First-principles data

Calculations on Mn in Im-3m with PBEsol yield a net magnetic moment μ of 0.71 μ_B/atom.
Calculations on WSiC2 in P3m1 (+2.25% shear strain between [11-20] and [0001]) with PBE yield a computed band gap E_g of 0.00 eV.
Calculations on orthorhombic GaInAsSb in Pmm2 (+2.4% uniaxial strain parallel to [100]) with PET-OMAD-S (machine-learned potential) yield an energy difference ΔE with respect to the unstrained lattice of 3.354 meV atom⁻¹ and an axial stress under uniaxial loading (tensile positive) of 1.521 GPa.
Calculations on cubic perovskite NiCaH3 with SevenNet-l3i5 (machine-learned potential) yield a mean atomic volume of 8.8 Å³/atom. In the lab, it shows a volume of 8.96 Å³/atom (diffraction).
Calculations on W2MnFe in P4/mmm with LAK (remark: doubtful: it includes the strain energy of another functional's geometry) yield a ΔH_f of 0.42 eV/atom.
Calculations on SrAl2ZrO6 in Imm2 (+1.6% biaxial strain in the (001) plane) with HSE06@PBE yield a computed E_g^dir of 5.499 eV.
With LDA, we obtain for monoclinic GeSi11 in Cm ((001) plane strained biaxially by -2.4%, remaining dimensions unchanged) an energy difference ΔE with respect to the unstrained lattice of 17.27 meV atom⁻¹ and an average of the two in-plane principal stresses (tension taken as positive) of -6.141 GPa.
With RPBE, we obtain for B2 AuTi a net magnetic moment μ of 0.52 μ_B/atom.
With r2SCAN, we obtain for orthorhombic NbTaO5 in Cmcm a computed band gap E_g of 1.71 eV.
With LDA, we obtain for trigonal ordered GaSe0.75S0.25 in P3m1 ((0001) plane strained biaxially by -1.5%) a directional harmonic mean hole mass ⟨1/m_h*⟩⁻¹ of 0.301 m₀.
Calculations on hexagonal-diamond germanium with GFN1-xTB (tight binding) yield a mean atomic volume of 24.4 Å³/atom. In the lab, Ge (Fd-3m) shows a volume of 22.64 Å³/atom (298 K, diffraction).
Calculations on monoclinic Mo2WNb in P2/m with LDA yield a mean atomic volume of 15.7 Å³/atom.